{"formula": "Na3AsP2H18", "sg": "P-3m1", "xc": "PET-OMat-S (machine-learned potential)", "V/N [Å3/atom]": 9}
{"formula": "HfGeSn4N8", "sg": "Pm, monoclinic", "xc": "GGA-PBEsol", "V/N [Å3/atom]": 16}
{"formula": "Sn3PbO8", "sg": "Cmmm, orthorhombic", "xc": "GGA-PBEsol", "V/N [Å3/atom]": 13}
{"formula": "AlGa2AsSb2", "sg": "P3m1, trigonal", "xc": "SevenNet-l3i5 (machine-learned potential)", "V/N [Å3/atom]": 28}
{"formula": "NiAs-type chromium antimonide", "xc": "SevenNet-0 (machine-learned potential)", "V/N [Å3/atom]": 21, "experimental value": "volume 19.88 Å³/atom (diffraction)"}
{"formula": "ZnSiN2 (zinc silicon nitride)", "sg": "R3m, rhombohedral", "xc": "PBE+D3(BJ)", "V/N [Å3/atom]": 11}
{"formula": "Ge2SiC", "sg": "Pmn21, orthorhombic", "xc": "PET-MAD-S 1.6 (machine-learned potential)", "remark": "doubtful: it relaxed to a cell whose proportions differ from the given one's by over 8%", "V/N [Å3/atom]": 15}
{"formula": "In2Ni3LiMg2", "sg": "P-4m2, tetragonal", "xc": "GGA-PBE", "V/N [Å3/atom]": 15}